AlSi₃ [Imma]
functional: r2SCAN meta-GGA
density: 2.40 g/cm³
energy above competing phases: 59 meV/atom
cohesive energy: 4.34 eV/atom
states at Fermi level: 0.13 per eV per atom

Co₃MoN₄ [P4̄3m]
functional: DFT (PBEsol)
volume: 10.0 Å³ per atom

Cs₂Mn₂SnGeF₆ [C222₁]
functional: HSE06 hybrid DFT
mean altermagnetic splitting in HSE06: 0.143 eV

VTe₂ (vanadium ditelluride) [Pnnm]
functional: r2SCAN+rVV10
volume: 26.2 Å³ per atom
experimental value: VTe2 (C2/m): volume 24.47 Å³/atom (diffraction)